Benchmark for C6H8O4Zn (P2/c)

Volume. Calculations give 9.04 Å³/atom with r2SCAN+rVV10. In the lab it is 9.40 Å³/atom (123 K, diffraction).